DFT results

formula; space group; system; theory; remark; result; measured
Pd2Ni3; C2/m; -; MEAM (force field); -; "shear modulus (Hill average) 64.55 GPa; Young's modulus (Hill average) 173.7 GPa; Poisson's ratio (Hill average) 0.345; longitudinal speed of sound in a polycrystal 5.177 km/s; transverse speed of sound in a polycrystal 2.518 km/s; elastic Debye temperature 361.1 K"; -
zinc-blende gallium antimonide(110) surface; -; slab thickness = 8.8 Å; r²SCAN; -; surface energy 0.56 J/m2; -
alpha-NaFeO2-type HfN₂Sr(112̄0) surface; R3̄m, no. 166; slab thickness = 9.9 Å; LDA; -; electron affinity 2.19 eV; -
CNbTa; P3m1, no. 156; Sc_Nb center, 1 out of 9; PBEsol; -; density of states within about 0.4 eV of the Fermi level 0.436 states/eV per atom; -
zinc-blende aluminum phosphide; F4̄3m, no. 216; Cd_Al center, 1 out of 27; RPBE; -; "calculated widest gap near the Fermi level 1.608 eV; calculated gap between filled and empty levels 0.000 eV"; undoped AlP (F-43m): band gap 2.5 eV (300 K)
GeSSnTe; R3m, no. 160; P_S center, 1 out of 7; PW91; doubtful: it includes the strain energy of another functional's geometry; substitution energy 1.02 eV; -
F₆MgRb₂Zn; P4/mmm, no. 123; -; PBEsol; -; calculated band gap 4.50 eV; -
C₂Cr₂TiW; P4mm, no. 99; -; PBEsol; -; volume 10.7 Å³/atom; -
FeI₆Ti; R3, no. 146; atomically thin sheet, N = 2 layers; LDA; -; work function 5.45 eV; -
Cs2MnS2; Ibam; -; PBE; -; volume 34.1 Å³/atom; volume 33.54 Å³/atom (diffraction)
AgCd; P6̄m2, no. 187; -; PET-MAD-S 1.6 (machine-learned potential); -; volume 18.9 Å³/atom; AgCd (Pm-3m): volume 18.46 Å³/atom (diffraction)
CdCl2-type CdBr2; R-3m; sheet, 1 layer; MS2; doubtful: it includes the strain energy of another functional's geometry; energy of formation -0.96 eV/atom; -
InGaSe2; P-6m2; Cd substituting for Ga, 1 in 8; PBE+rVV10L; doubtful: the moment doesn't fit the electron count, so bands are partly filled on this k-mesh; "net spin moment of the cell 0.518 μB; largest spin moment on one atom 0.032 μB"; -
MgO₅Zn₄; Cm, no. 8; neutral V_Zn center (site 3 of 4), 30 atoms per supercell; revPBE; -; "net spin moment of the cell 1.919 μB; largest spin moment on one atom 0.164 μB"; -
ZrO₂ (zirconia); Pnma, no. 62; -; r²SCAN; doubtful: it includes the strain energy of another functional's geometry; energy of formation -3.58 eV/atom; ZrO2 (baddeleyite, P21/c): formation enthalpy -1100.6 kJ/mol (298 K)
Ba₂Hg₃O₁₄Pd₇; C2/m, no. 12; -; SevenNet-l3i5 (machine-learned potential); -; energy of formation -0.82 eV/atom; -
marcasite-type ruthenium diarsenide(010) surface; -; slab thickness = 6.2 Å; r²SCAN; -; surface energy 1.37 J/m2; -
orthorhombic GeS; Pnma; Li substituting for Ge, 25% Li; rev-vdW-DF2; -; "mean distance from the doped site to its 3 nearest neighbours 2.623 Å; change in volume per atom -11.18 %"; -
Bi₂Te₃ (bismuth telluride); -; atomically thin sheet; r²SCAN; -; electron affinity 4.42 eV; -
HgZnS2; R3m; (11-20) surface, 7.9 Å film; r²SCAN; -; ionization energy 6.12 eV; -
B₂Nb₃; P4/mbm, no. 127; Cr_Nb center (6-fold site), 1 out of 18; PBEsol; -; density of states within about 0.4 eV of the Fermi level 0.328 states/eV per atom; -
KNa2Cl3; Immm; (010) surface, 14.8 Å film; r²SCAN+D3(BJ); -; surface energy 0.23 J/m2; -
AlGaN₂; P3m1, no. 156; neutral V_Ga center, 36 atoms per supercell, pure elements as reference; SevenNet-l3i5 (machine-learned potential); -; defect formation energy 7.54 eV; -
W2MoSi6; Fmmm; -; SevenNet-0 (machine-learned potential); -; "shear modulus (Hill average) 62.45 GPa; Young's modulus (Hill average) 170.8 GPa; Poisson's ratio (Hill average) 0.368; longitudinal speed of sound in a polycrystal 5.919 km/s; transverse speed of sound in a polycrystal 2.706 km/s; elastic Debye temperature 379.7 K"; -
TiMoSi2; Pmn21; (100) surface, 3.9 Å film; PBEsol; -; work function 4.51 eV; -
PdScZn(100) surface; Cmcm, no. 63; slab thickness = 4.3 Å; PBEsol; -; surface energy 1.58 J/m2; -
Sn4SSe5Te2; P3m1; Bi substituting for Te (site 1 of 2), 25% Bi; vdW-DF-cx; -; density of states within about 0.4 eV of the Fermi level 0.336 states/eV per atom; -
fcc gold(110) surface; -; slab thickness = 8.7 Å; PBE; -; work function 5.03 eV; work function 5.37 eV (fcc, (110) face)
rock-salt calcium selenide(110) surface; -; slab thickness = 8.4 Å; PBE; -; surface energy 0.75 J/m2; -
AlCu₂InO₄(101̄0) surface; P3̄m1, no. 164; slab thickness = 13.3 Å; HSEsol; -; calculated smallest direct gap 2.122 eV; -
ClMg₂P; P6̄m2, no. 187; -; r²SCAN; doubtful; hole mass (harmonic mean over directions) 0.701 m_e; -
InAlAs2; Ima2; neutral Al-on-As antisite (next to 1 Al and 3 In), 32-atom cell; r²SCAN+rVV10; doubtful: the moment doesn't fit the electron count, so bands are partly filled on this k-mesh; "net spin moment of the cell 0.666 μB; largest spin moment on one atom 0.069 μB"; -